{"formula": "trigonal Mn2Sb2Te5", "sg": "P-3m1", "case": "shear strain of +3% between the [1-100] and [0001] directions", "xc": "DFT (LDA)", "magnetic moment per atom [Bohr magnetons per atom]": 1.09}
{"formula": "Au2Mn2AsSb", "sg": "P4mm", "xc": "DFT-PBE", "magnetic moment per atom [Bohr magnetons per atom]": 0.05}
{"formula": "monoclinic MnFeAs2O6", "sg": "Cm", "xc": "PBEsol+U", "magnetic moment per atom [Bohr magnetons per atom]": 0.90}
{"formula": "VWSSe3", "sg": "P3m1", "xc": "PBE+D3(BJ)", "magnetic moment per atom [Bohr magnetons per atom]": 0.15}
{"formula": "orthorhombic FeCo2NiB2", "sg": "Fmm2", "case": "-2% (100) biaxial strain", "xc": "WC", "magnetic moment per atom [Bohr magnetons per atom]": 0.67}
{"formula": "monoclinic LiCoMo2O8", "sg": "C2/c", "xc": "DFT-r2SCAN", "magnetic moment per atom [Bohr magnetons per atom]": 0.00}
{"formula": "RbK2Mn2F7", "sg": "I4/mmm", "case": "+1.5% biaxial strain in the (001) plane", "xc": "vdW-DF", "remark": "not the ground state", "magnetic moment per atom [Bohr magnetons per atom]": 0.83}
{"formula": "tetragonal Ba2MoCrO6", "sg": "I4/mmm", "xc": "PBE+U", "magnetic moment per atom [Bohr magnetons per atom]": 0.20}
{"formula": "tetragonal Mn6SnGeC2", "sg": "P4/mmm", "case": "-4.5% (001) biaxial strain", "xc": "DFT-PBE", "magnetic moment per atom [Bohr magnetons per atom]": 0.58, "observed": "unstrained MnSn0.166667Ge0.166667C0.333333 (alloy, Pm-3m): saturation moment per atom 0.144 μB (1.8 K, isothermal magnetization M(H))"}
{"formula": "rhombohedral CoPt2Cu2", "sg": "R3m", "case": "[11-20] axis strained uniaxially by +1.5%", "xc": "DFT-PBEsol", "magnetic moment per atom [Bohr magnetons per atom]": 0.39}
{"formula": "cubic Fe3Zn", "sg": "Fm-3m", "case": "at 5 GPa", "xc": "DFT-PBEsol", "magnetic moment per atom [Bohr magnetons per atom]": 1.67}
{"formula": "hexagonal CoAg", "sg": "P-6m2", "xc": "DFT-PBE", "magnetic moment per atom [Bohr magnetons per atom]": 0.87}